Calculated properties

* Sc8C2N3 (C2/m): linear response in PBEsol dimensionless e-ph coupling constant 0.14
* Zr3Rh3In (Cmcm): linear response in r²SCAN dimensionless e-ph coupling constant 0.46
* Li3Sc5O8 (P-4m2), spin-orbit: if heavy: linear response in r²SCAN dimensionless e-ph coupling constant 0.38
* CaMg4Ag2 (P4_2/mnm): linear response in r²SCAN dimensionless e-ph coupling constant 0.27
* Sc2Rh3In (P-3m1): linear response in r²SCAN dimensionless e-ph coupling constant 0.07
* Zr3TiN4 (R-3m): linear response in r²SCAN dimensionless e-ph coupling constant 0.83
* Y3In5 (Cmcm): linear response in PBEsol dimensionless e-ph coupling constant 0.37
* Ti5NbC5 (Cm), spin-orbit: if heavy: linear response in r²SCAN dimensionless e-ph coupling constant 0.28
* Ni4Si (I4/m): linear response in r²SCAN dimensionless e-ph coupling constant 0.17
* Sc4N3 (R-3m): linear response in r²SCAN dimensionless e-ph coupling constant 0.18
* full-Heusler MgPd2Sb: linear response in r²SCAN dimensionless e-ph coupling constant 0.80 [observed: electron–phonon coupling constant 0.56 (full Heusler (MnCu2Al type), ceramic, by McMillan's formula, heat capacity with inverted McMillan formula)]
* CaMg4Cu2 (P4_2/mnm): linear response in r²SCAN dimensionless e-ph coupling constant 0.24
* Y2CuSe (Cmcm): linear response in r²SCAN dimensionless e-ph coupling constant 0.35
* Y4AsTe3 (Cmmm): linear response in r²SCAN dimensionless e-ph coupling constant 0.35